Calculated properties

We ran MS-PBEl on Cu$_{2}$CdSiS$_{2}$Te$_{2}$ in C2, monoclinic and found that its atomic volume is 23.3 Å3/atom. We ran PBEsol+SOC on RuCoCuAl in P4mm (+3% shear strain between [001] and [110]) and found that its density of states within about 0.2 eV of the Fermi energy is 1.179 states/eV per atom, its highest spin moment of any atom is 1.019 μB and its highest atom-resolved orbital moment m$_{L}$ in absolute value is 0.066 μB. When C6H3Cl3 in C2/c is calculated with HSE06+D3, the theoretical band gap E$_{g}$ is 4.86 eV. We ran PBEsol on LuF$_{3}$ in P6$_{3}$/m, hexagonal and found that its K$_{0}$ is 82 GPa. When ordered In$_{0.75}$Ga$_{0.25}$Se in R3m, rhombohedral is calculated with LDA (remark: doubtful: it includes the strain energy of another functional's geometry), the formation energy is -0.48 eV atom⁻¹. When C40 CrSi$_{2}$ ([11-20] axis strained uniaxially by -1%) is calculated with r2SCAN, the theoretical band gap E$_{g}$ is 0.58 eV. Experimentally, unstrained CrSi2 (P6222) has a band gap of 0.35 eV. When Mo$_{7}$Co$_{6}$ in R-3m, rhombohedral ([1-100] axis strained uniaxially by +4.5%) is calculated with r²SCAN+SOC, the density of states within about 0.4 eV of the Fermi energy is 0.987 states/eV per atom. We ran PBEsol+DMFT on TiNb$_{7}$ in P4/mmm, tetragonal and found that its long-time d-shell moment in the paramagnet (maximum over sites) is 0.306 μB, its max. instantaneous d moment is 1.756 μB and its ratio of the quasiparticle effective mass to the band mass is 1.149. When AgPt7 in R-3m (on the lattice of AgCu7) is calculated with r2SCAN, the mean nearest-neighbour distance is 2.573 Å and the avg. NN distance at the Pt site (12 neighbors) is 2.594 Å. When MnGaAl3 in Imma (+1.5% biaxial strain in the (001) plane, other dimensions held) is calculated with PET-OMat-S (machine-learned potential), the energy difference ΔE with respect to the unstrained lattice is 4.699 meV per atom and the average in-plane stress (tensile positive) is 3.116 GPa. When Sn$_{3}$Ge$_{3}$Se$_{2}$Te$_{4}$ in Cm, monoclinic is calculated with rev-vdW-DF2, the atomic volume is 28.5 Å3/atom. When hematophanite (Pb$_{4}$Fe$_{3}$O$_{8}$Cl) (under 3 GPa) is calculated with r2SCAN, the cell length a is 3.893 Å, the unit-cell parameter c is 15.20 Å, the ρ$_{calc}$ is 8.361 g/cm3 and the mean nearest-neighbour distance is 2.167 Å. Measurements on Pb4Fe3O8Cl (P4/mmm) at ambient pressure find a = 3.915, c = 15.309 Å (295 K, neutron powder diffraction). Measurements on Pb4Fe3O8Cl (hematophanite, P4/mmm) at ambient pressure find a density of 7.7 g/cm³. We ran r2SCAN on ordered Cd$_{0.25}$Zn$_{0.75}$S$_{0.25}$Se$_{0.75}$ in Cm, monoclinic and found that its directionally averaged hole effective mass (harmonic mean) is 0.324 m_0. We ran OFR2 on Fe5Pt4Co in P4/mmm and found that its net magnetic moment μ is 1.81 μB/atom. We ran r2SCAN on Ru5Ni2Si4 in P3m1 (on the lattice of Ru5Ni2Ge4) and found that its mean nearest-neighbour distance is 2.475 Å and its average distance from the Si site to its first coordination shell is 2.636 Å. When CuGa4MnSe8 in R3m (on the lattice of CuIn4MnSe8) is calculated with r2SCAN, the mean nearest-neighbour distance is 2.578 Å and the average distance from the Ga site to its first coordination shell is 2.680 Å. We ran HSE06 on Na2ZnSnSe4 in I-42m and found that its electron effective mass is 0.21 m_0. We ran SevenNet-l3i5 (machine-learned potential) on LaCoIn4 in Cmcm and found that its G$_{VRH}$ is 13.74 GPa, its VRH Young's modulus is 38.44 GPa, its Poisson's ratio (Voigt–Reuss–Hill average) is 0.398, its longitudinal acoustic velocity (polycrystalline average) is 3.241 km s⁻¹, its v$_{t}$ (polycrystal) is 1.332 km s⁻¹ and its elastic Debye temperature θ$_{D}$ is 156.7 K. When Cs$_{3}$O$_{4}$F in I4/mmm, tetragonal (under 8 GPa) is calculated with LDA, the density of states within about 0.2 eV of the Fermi energy is 1.003 states/eV per atom. When Mn$_{6}$IrCo in P4/mmm, tetragonal is calculated with MACE-MPA-0 (machine-learned potential), the wavenumber of the lowest-lying optical phonon at the Brillouin zone centre (negative if imaginary) is 93.50 1/cm. When CuAlSTe in Ama2, orthorhombic is calculated with vdW-DF-cx (remark: doubtful: it includes the strain energy of another functional's geometry), the energy relative to the ordered I212121 structure is 41.41 meV per atom. We ran MS1 on KFeF$_{6}$ in R-3, rhombohedral (remark: doubtful) and found that its directionally averaged hole effective mass (harmonic mean) is 6.230 m_0. When SeO$_{2}$ in Fm-3m, cubic is calculated with HSE06+D3(BJ) (remark: doubtful: it includes the strain energy of another functional's geometry), the energy difference ΔE with respect to the P1 phase is 813.2 meV per atom. We ran PBEsol on Sc$_{5}$BSn$_{3}$ in P6$_{3}$/mcm, hexagonal and found that its atomic volume is 20.3 Å3/atom.